Simulation summary

crystal & symmetry & system & method & remark & result & measured \\
\hline
beta-gallium(II) sulfide & - & - & sX-LDA & without LO-TO splitting & top zone-centre optical mode 373 cm⁻¹ & highest zone-centre phonon = 359.9 cm⁻¹ (β, 298 K, A1g mode, Raman) \\
Ac1 Br1 Mg1 Sn1 & R-3m & - & HSE06+D3(BJ) & - & calculated direct gap Eg,dir 1.394 eV; hole effective mass (harmonic mean over directions) 0.449 m0 & - \\
GeSi2 & I41/amd & at 1 GPa & PET-MAD-S 1.6 (machine-learned potential) & - & volume per atom 21 Å³ per atom & - \\
Mg4 Pb1 Se5 & Imm2 & - & HLE17 & - & calculated direct gap Eg,dir 2.564 eV & - \\
Au1 Pt4 & C2/m & - & OFR2 & - & near-Fermi-level density of states (DOS, window half-width ≈ 0.4 eV) 1.244 states/eV per atom & - \\
Cu3Ti-type Cu3Sn & - & -0.8% (001) biaxial strain & SevenNet-l3i5 (machine-learned potential) & - & lowest optical-branch frequency at the BZ center (negative for an imaginary mode) 73.05 cm⁻¹ & - \\
Ca1 F6 Mn1 & R-3 & +1% (0001) biaxial strain & r2SCAN & - & volume per atom 14 Å³ per atom & - \\
ordered Rb1.5K0.5S & P-4m2 & - & PBEsol & - & electron effective mass 0.34 m0 & - \\
SrO3 & Aea2 & +1.5% shear strain between [100] and [010] & HSE06 & - & calculated direct gap Eg,dir 4.418 eV & - \\
GaB2P3 & P3m1 & - & PBEsol & - & incompressibility 124 GPa & - \\
Ba1 Cu3 Pt2 & P6/mmm & - & PBEsol & - & bulk resistivity at room temperature 16 μΩ cm & - \\
Ga2 Mg1 Zr1 & P4/mmm & - & MACE-MPA-0 (machine-learned potential) & - & formation enthalpy -0.5 eV per atom & - \\
Ag2CuSbSe4 & I-42m & - & PBEsol & without LO-TO splitting & top zone-centre optical mode 203 cm⁻¹ & - \\
Sn1 Te2 Zn1 & R3m & - & rev-vdW-DF2 & - & formation enthalpy -0.2 eV per atom & - \\
ordered SrGa1.5Al0.5 & Cm & - & PBEsol & - & bulk resistivity at room temperature 30 μΩ cm & - \\
ordered FrRb0.5K1.5H3 & Cm & - & PBEsol & - & isotropic shear modulus μ (Hill approximation) 9.10 GPa; polycrystalline Young's modulus (Hill) 21.90 GPa; highest Γ-point phonon frequency of the simulation cell 745.8 cm⁻¹; enthalpy of mixing ΔH_mix from the P-3m1 end members FrK2H3 and FrRb2H3 1.527 meV/atom; Hill-averaged Poisson ratio 0.203; polycrystalline longitudinal elastic wave velocity vl 2.644 km/s & - \\
TaC (tantalum carbide) & Cmcm & - & PBEsol & - & near-Fermi-level density of states (DOS, window half-width ≈ 0.2 eV) 0.270 states/eV per atom; average band velocity magnitude at EF 7.188 10⁵ m/s & - \\
Au1 In1 & Pnma & - & r2SCAN & - & near-Fermi-level density of states (DOS, window half-width ≈ 0.2 eV) 0.289 states/eV per atom & - \\
Sc3 Si1 Te2 & C2/m & - & PET-MAD-S 1.6 (machine-learned potential) & - & volume per atom 24 Å³ per atom & - \\
Ba2 Ca4 Hf1 O8 & I4/mmm & - & revPBE0+SOC & - & volume per atom 17 Å³ per atom & - \\
Ga2 Ni4 Y1 Zr1 & P-6m2 & - & PBEsol & - & near-Fermi-level density of states (DOS, window half-width ≈ 0.2 eV) 0.676 states/eV per atom; isotropic shear modulus μ (Hill approximation) 53.68 GPa; polycrystalline Young's modulus (Hill) 142.0 GPa; elastic stiffness constant C11 229.7 GPa; elastic stiffness constant C12 118.5 GPa; elastic stiffness constant C13 85.40 GPa & - \\
LaScPt2Zn & I-4m2 & -1.5% biaxial strain in the (001) plane & rMS-RPBEl & - & near-Fermi-level density of states (DOS, window half-width ≈ 0.2 eV) 0.667 states/eV per atom; energy difference ΔE with respect to the unstrained lattice 4.452 meV/atom; half-trace of the in-plane stress tensor (compression negative) -2.172 GPa & - \\
Sr5CaAg4Hg2 & C2/m & - & LDA & - & formation enthalpy -0.4 eV per atom & - \\
alpha-SnSe & Pnma & +2.25% shear strain between [010] and [100] & r²SCAN+rVV10 & - & energy difference ΔE with respect to the unstrained lattice 0.735 meV/atom; shear stress 0.377 GPa & - \\
Al1 Ru1 Ta2 & Immm & - & PBEsol & - & calculated electronic band gap 0.0 eV & - \\
Li2SrPbBi2 & P-3m1 & - & PBEsol+D3(BJ) & - & formation enthalpy -0.6 eV per atom & - \\
Ag1 In1 Zr4 & P2/m & - & PBEsol & - & near-Fermi-level density of states (DOS, window half-width ≈ 0.4 eV) 0.893 states/eV per atom & - \\
Au1 Zn4 Zr1 & P6/mmm & +1.6% (11-20) biaxial strain & HSE12s+SOC & - & near-Fermi-level density of states (DOS, window half-width ≈ 0.2 eV) 0.377 states/eV per atom & - \\
Ag2 Sr1 Y1 & Fm-3m & - & PET-OMat-S (machine-learned potential) & - & formation enthalpy -0.2 eV per atom & - \\
HfZr2PbO8 & I-42m & at 5 GPa & PBEsol & without LO-TO splitting & top zone-centre optical mode 680 cm⁻¹ & - \\
moncheite (platinum ditelluride) & - & -1.6% (0001) biaxial strain & SevenNet-0 (machine-learned potential) & - & volume per atom 28 Å³ per atom & unstrained PtTe2 (P-3m1): volume = 24.43 Å³/atom (diffraction) \\
BeO & P42/mnm & +1% uniaxial strain along [110] & PBEsol & - & lowest optical-branch frequency at the BZ center (negative for an imaginary mode) 182.2 cm⁻¹ & - \\